Computed values

SevenNet-l3i5 (machine-learned potential) predicts that Nb2Co3Cu (R-3m, No. 166) has a softest optical mode frequency at q = 0 (negative if unstable) of 43.72 1/cm.
r2SCAN+SOC gives omega-Fe a net magnetization of 2.83 μB/atom. In experiments on Fe (α, bcc), the saturation moment per atom is 2.2 μB (low temperature).
r2SCAN meta-GGA gives SrMgGa4 (P6/mmm) an ab-plane electron-phonon resistivity at 300 K of 21.65 uOhm cm, a c-axis ρ_e-ph at 300 K of 58.49 uOhm cm, an electron-phonon coupling parameter of 1.110 and an electron MFP at 300 K of 4.134 nm.
HSE06+D3 predicts that Xe (P63/mmc, No. 194) (3 GPa) has a unit cell dimension a of 4.006 angstrom, a c-axis lattice parameter of 6.542 angstrom, a density of 4.796 g cm⁻³, a mean nearest-neighbor separation of 4.006 angstrom, a shortest Xe–neighbor distance in the first coordination shell of 4.006 angstrom and a first-shell Xe bond distance (max.) of 4.006 angstrom. When Xe (P63/mmc) is measured, a = 4.34 Å (film, 26 K). When Xe (solid, Fm-3m) at ambient pressure is measured, the density is 3.78 g/cm³ (solid, cryogenic).
PET-MAD-S 1.6 (machine-learned potential) gives Na2AgAuF4 (Pm, No. 6) a Hill-averaged shear modulus G_H of 12.71 GPa, an E_VRH of 35.81 GPa, a largest normal-mode wavenumber at the simulation cell's Brillouin-zone center of 380.9 1/cm, a Poisson's ratio (Voigt–Reuss–Hill average) of 0.408, a longitudinal wave speed c_L in a polycrystal of 3.578 km s⁻¹ and a transverse acoustic velocity v_T in polycrystalline form of 1.408 km s⁻¹.
HSE06 hybrid DFT gives RbKCd2Cl4Br2 (I4/mmm, No. 139) a computed E_gap of 2.64 eV.
TASK predicts that Ag2GaInO4 (P-3m1, No. 164) has a computed E_gap of 1.45 eV.
LDA (VWN) predicts that Ni3PtSi8 (Pm-3m) has a mean density of states in a window of roughly ±0.4 eV centred on E_F of 0.286 states/eV per atom.
r2SCAN+D3(BJ)-ATM gives SrSnO3 (R-3, No. 148) a static k value of 10.2. Experimentally, SrSnO3 (perovskite, Pnma) has a static permittivity of 18 (ceramic, 293 K, at 1 MHz).
DFT (PBEsol) gives Mg2YSbO6 (R-3, No. 148) (same cell size and shape as Mg2BiSbO6) (remark: without LO-TO splitting) a highest optical phonon frequency at Γ of 635 1/cm.
DFT (PBEsol) gives Ba2HfOS3 (Immm, No. 71) (remark: without LO-TO splitting) a highest optical phonon frequency at Γ of 386 1/cm.
r2SCAN meta-GGA predicts that WTi5C3N3 (P4mm, No. 99) has a mean density of states in a window of roughly ±0.4 eV centred on E_F of 0.304 states/eV per atom.
r2SCAN meta-GGA gives CaCuCN (P4/nmm, No. 129) a density of 4.666 g cm⁻³, a mean nearest-neighbor separation of 1.798 angstrom, a unit cell dimension a of 3.505 angstrom, a c-axis lattice parameter of 7.510 angstrom and a mean distance d_avg of the 4 nearest atoms from the Cu site of 2.172 angstrom.
HSE06 hybrid DFT predicts that Ca2Fe2Ge2C (C2/m) has an atomic volume of 16.4 Å³/atom.
DFT (PBEsol) gives In3Al2P5 (I-4m2, No. 119) an atomic volume of 23.3 Å³/atom.
DFT (PBEsol) predicts that PtAs (P-3m1, No. 164) has a K_0 of 135 GPa.
r2SCAN+D3(BJ) gives 3R-MoS2 an atomic volume of 17.8 Å³/atom. In the lab, MoS2 (R3m) shows a volume of 17.61 Å³/atom (diffraction).
r2SCAN+D3(BJ) predicts that TiMoS4 (R3m, No. 160) (ε_[1-100] = -2.4%, uniaxial) (remark: without LO-TO splitting) has a highest optical phonon frequency at Γ of 460 1/cm.
DFT (PBEsol) gives BaCa2PBi (P4mm, No. 99) (remark: doubtful) a ⟨ε_∞⟩ of 8.585 and an orientationally averaged refractive index in the long-wavelength limit of 2.930.
DD-PBE0 predicts that Mg4Cd2TeSe5 (P1, No. 1) has a computed E_gap of 2.95 eV.
r2SCAN meta-GGA gives Heusler TiCo2Al (Fm-3m) (+3.6% biaxial strain in the (001) plane, other dimensions held) (remark: without LO-TO splitting) a highest optical phonon frequency at Γ of 332 1/cm.
HISS+SOC predicts that SrCaPtAu (F-43m, No. 216) has a mean density of states in a window of roughly ±0.2 eV centred on E_F of 0.424 states/eV per atom and a mean Fermi speed of 7.238 10⁵ m/s.
DFT (PBEsol) gives In2Al3As2Sb3 (R3m) (-3% biaxial strain in the (0001) plane) a strain-induced change in total energy of 19.68 meV atom⁻¹ and a direction-averaged in-plane stress σ_ip (positive for tension) of -3.796 GPa.
DFT (PBEsol) gives Sr2CaMg6N6 (P-31m, No. 162) a ⟨ε_∞⟩ of 6.011, a lattice thermal conductivity at 300 K, averaged over x, y and z of 7.098 W/(m K), a κ_L (⊥ c, 300 K) of 7.752 W/(m K), a lattice thermal conductivity κ_L along c at 300 K of 5.790 W/(m K), a direction-averaged lattice contribution to the thermal conductivity at 300 K with every element isotopically pure of 7.180 W/(m K) and an orientationally averaged refractive index in the long-wavelength limit of 2.452.